crystal, symmetry, case, lab value, theory, remark, result
NbCu4, I4/m, -, -, PBEsol, -, density of electronic states g(E) within roughly 0.4 eV on either side of the Fermi level 0.592 states/eV per atom
HfRhPtIn (100) surface, I-4m2, 8.4 Å thin film, -, HSE06, -, computed E_gap 0.0 eV
FeCo5Pt4, Amm2, -, -, BEEF-vdW, -, computed E_gap 0.0 eV
Cr4InGeC2, P-6m2, -, -, rMS-RPBEl, -, density of electronic states g(E) within roughly 0.4 eV on either side of the Fermi level 0.897 states/eV per atom
MgCd6ZnSe8, I-4m2, "S on the Se site (S_Se) (next to 3 Cd and 1 Mg), 1/16 substitution", -, HSE06, doubtful, substitution energy E_sub -0.1 eV
Co3NiCu2, P-6m2, -, -, r²SCAN, -, magnetic moment per atom 1.0 μ_B/atom
Y2Au2Pb, P42/mnm, "Sb on the Pb site (Sb_Pb), 1/8 substitution", -, MACE-MPA-0 (machine-learned potential), -, substitution energy E_sub -0.3 eV
Np4As3P, Im-3m, -, -, MACE-MPA-0 (machine-learned potential), doubtful: the cell and its end members may not have kept one structure, enthalpy of mixing ΔH_mix from the Pm-3m end members NpAs and NpP 12.51 meV atom⁻¹
SnSi4C5, Cm, "P on the C site (P_C) (site 2 of 5), 1/15 substitution", -, GFN1-xTB (tight binding), -, computed maximum bandgap in the neighbourhood of the Fermi energy 1.710 eV; computed energy separation between the highest filled and lowest empty states 0.000 eV
NiPtBi2, P-3m1, -, -, mBEEF, doubtful: it includes the strain energy of another functional's geometry, E_f -0.2 eV/atom
ZnO2, Pa-3, "Cd substituting for Zn, 1 in 16", "ZnO2 (Pa-3): band gap = 4.6 eV (nanostructure, optical absorption)", DD-r²SCANH, -, computed maximum bandgap in the neighbourhood of the Fermi energy 5.688 eV; computed energy separation between the highest filled and lowest empty states 5.688 eV
Mg6ZnAl, P-6m2, "Hg on the Al site (Hg_Al), 1/6 substitution", -, PET-OMat-S (machine-learned potential), -, substitution energy E_sub -0.6 eV
Sr2Pt4PdGa3, P-4m2, "neutral vacant Pt site (Vac_Pt) (site 3 of 3), 30-atom simulation cell", -, WC, -, density of electronic states g(E) within roughly 0.4 eV on either side of the Fermi level 0.446 states/eV per atom
RuPdGa2, -, "film with its surfaces parallel to the (110) planes, roughly 9 angstroms thick", -, WC, -, density of electronic states g(E) within roughly 0.2 eV on either side of the Fermi level 0.489 states/eV per atom
PdAu6In2 (100) surface, C2/m, 8.9 Å thin film, -, HSE06, -, workfunction 4.5 eV
BaMg2Au, -, "(001) film, about 13 Å thick (on the ordered crystal's own axes), with In for the outermost Mg", -, SG4, -, density of electronic states g(E) within roughly 0.2 eV on either side of the Fermi level 0.710 states/eV per atom
Ti2ZnN MAX phase, -, "W on the Ti site (W_Ti), 1/16 substitution", -, r²SCAN+rVV10, -, substitution energy E_sub 2.1 eV
LiCaAs, P4/nmm, "(100) surface, 10.5 Å film", -, LAK, -, computed minimum vertical band gap 1.051 eV
CaMg2Cu2, C2/m, -, -, r²SCAN+D3(BJ), -, density of electronic states g(E) within roughly 0.2 eV on either side of the Fermi level 0.411 states/eV per atom
PtNi2Cu5, I4/mmm, -, -, BEEF-vdW, doubtful: it includes the strain energy of another functional's geometry, E_f 0.0 eV/atom
TiPt2Cu, P4/mmm, "(110) surface, 11.4 Å film", -, optB88-vdW, doubtful: it includes the strain energy of another functional's geometry, surface energy σ 1.6 J/m²
Sr2CoVO6, Fm-3m, -, -, SG4, -, "speed of sound (longitudinal, polycrystalline) 7.487 km s⁻¹; polycrystalline transverse sound velocity 4.223 km s⁻¹; Debye temperature from elastic wave velocities 634.4 K"
ZrTiZnGa (100) surface, I-4m2, 6.2 Å thin film, -, LDA, -, workfunction 3.5 eV
AlTaNbW5, Pm, -, -, PBEsol, -, density of electronic states g(E) within roughly 0.4 eV on either side of the Fermi level 0.644 states/eV per atom; G_VRH 101.2 GPa; E_Hill 268.2 GPa; max. Γ phonon freq. (computed cell) 334.9 cm^-1; enthalpy of mixing ΔH_mix from the Pm end members AlTa2W5 and AlNb2W5 1.573 meV atom⁻¹; Poisson's ratio (Hill) 0.326
MnHfF6, R-3, -, -, PBEsol, -, E_f -3.2 eV/atom
Be2SeTe, P-4m2, "neutral interstitial Be (Be_i), 32-atom host supercell, chemical potentials taken from the elemental phases", -, MS1, doubtful: it includes the strain energy of another functional's geometry, formation energy E_f 4.5 eV
Ni2AgCuIn2 (11-20) surface, P3m1, 4.3 Å thin film, -, r²SCAN, -, surface energy σ 1.0 J/m²
chalcopyrite CdSiSb2 (110) surface, -, 4.5 Å thin film, -, HSE06, -, computed E_gap 1.1 eV
MgPtCu4, F-43m, "Ag substituting for Mg, 1 in 4", -, rev-vdW-DF2, -, density of electronic states g(E) within roughly 0.4 eV on either side of the Fermi level 0.351 states/eV per atom
TiV2WSi2, Pm, -, -, BEEF-vdW, -, cell volume per atom 14 Å^3/atom
Hf4CuP, P4/mcc, -, -, HSE06, -, density of electronic states g(E) within roughly 0.4 eV on either side of the Fermi level 0.643 states/eV per atom
Sn3S4Se2, -, sheet, -, r²SCAN, -, electron affinity (EA) 5.2 eV